Computed values

When trigonal cesium manganese copper iodide (Cs2MnCuI6) (space group P-3m1) is calculated with DFT (PBE), the density is 4.726 g/cm³, the mean distance to the nearest neighbour is 3.104 Å, the lattice constant a is 8.203 Å, the lattice constant c is 6.909 Å and the mean distance from the Cu site to its 6 nearest neighbours is 2.860 Å. When C40 tungsten disilicide is calculated with DFT (PBE), the density is 9.731 g/cm³, the mean distance to the nearest neighbour is 2.581 Å, the lattice constant a is 4.619 Å, the lattice constant c is 6.650 Å and the mean distance from the W site to its 10 nearest neighbours is 2.637 Å. Experiment gives WSi2 (P6422) a density of 10.12 g/cm³ (CrSi2 type (C40), X-ray density) and a = 4.61, c = 6.415 Å (hexagonal C40). When BaPO3 (space group I4/mmm) is calculated with DFT (PBEsol), the density is 5.517 g/cm³, the mean distance to the nearest neighbour is 1.903 Å, the lattice constant a is 5.868 Å, the lattice constant c is 7.562 Å and the mean distance from the P site to its 6 nearest neighbours is 2.013 Å. We ran DFT (PBE) on orthorhombic Hg3AsBi (space group Cmme) and found that its density is 10.17 g/cm³, its mean distance to the nearest neighbour is 2.900 Å, its lattice constant a is 6.498 Å, its lattice constant b is 10.81 Å, its lattice constant c is 8.238 Å and its mean distance from the Hg site to its 2 nearest neighbours is 2.879 Å. We ran DFT (PBE) on cubic intermetallic Ag2CoSn (space group Fm-3m) and found that its density is 9.203 g/cm³, its mean distance to the nearest neighbour is 2.846 Å, its lattice constant a is 6.572 Å and its mean distance from the Co site to its 8 nearest neighbours is 2.846 Å. When iron orthosilicate spinel is calculated with DFT (PBEsol), the density is 4.936 g/cm³, the mean distance to the nearest neighbour is 1.790 Å, the lattice constant a is 8.185 Å and the mean distance from the Fe site to its 6 nearest neighbours is 2.113 Å. In experiments on Fe2SiO4 (Fd-3m), the density is 4.848 g/cm³ (γ, 298 K) and a = 8.234 Å (γ (spinel), 296 K, X-ray diffraction). We ran DFT (r2SCAN) on CrVO4-type iron phosphate and found that its density is 3.876 g/cm³, its mean distance to the nearest neighbour is 1.596 Å, its lattice constant a is 5.242 Å, its lattice constant b is 7.805 Å, its lattice constant c is 6.317 Å and its shortest distance from Fe to another atom is 1.910 Å. In experiments on it, the density is 3.84 g/cm³ (ε, metastable high-pressure polymorph) and a = 5.231, b = 7.774, c = 6.333 Å (neutron powder diffraction, on the paper's own axes). When trigonal NaSbCl2I2 (space group P3m1) is calculated with PBE+D3(BJ), the density is 4.232 g/cm³, the mean distance to the nearest neighbour is 2.918 Å, the lattice constant a is 4.671 Å, the lattice constant c is 9.746 Å and the mean distance from the Na site to its 6 nearest neighbours is 3.299 Å. We ran DFT (PBE) on rhombohedral Al2NTe (space group R-3m) and found that its density is 5.096 g/cm³, its mean distance to the nearest neighbour is 2.410 Å, its lattice constant a is 3.480 Å, its lattice constant c is 18.23 Å and its mean distance from the Al site to its 3 nearest neighbours is 2.274 Å. We ran DFT (PBEsol) on hexagonal intermetallic YPt5 (space group P6/mmm) and found that its density is 16.64 g/cm³, its mean distance to the nearest neighbour is 2.719 Å, its lattice constant a is 5.275 Å, its lattice constant c is 4.407 Å and its mean distance from the Y site to its 18 nearest neighbours is 3.306 Å. When monoclinic lithium niobium sulfide (LiNbS3) (space group Cc) (at a pressure of 16 GPa) is calculated with DFT (PBEsol), the density is 4.232 g/cm³, the mean distance to the nearest neighbour is 2.276 Å and the shortest distance from Nb to another atom is 2.269 Å. When orthorhombic indium aluminum phosphide (InAl2P3) (space group Imm2) is calculated with DFT (PBEsol), the density is 3.302 g/cm³, the mean distance to the nearest neighbour is 2.390 Å, the lattice constant a is 3.958 Å, the lattice constant b is 11.87 Å, the lattice constant c is 5.602 Å and the mean distance from the Al site to its 4 nearest neighbours is 2.374 Å.